First-principles data

[GW (G0W0@PBE)] trigonal MgGeN2 (No. 156), 2 GPa: computed direct band gap = 1.420 eV; vs experiment: MgGeN2 (Pna21): band gap = 4.28 eV (film, optical transmittance)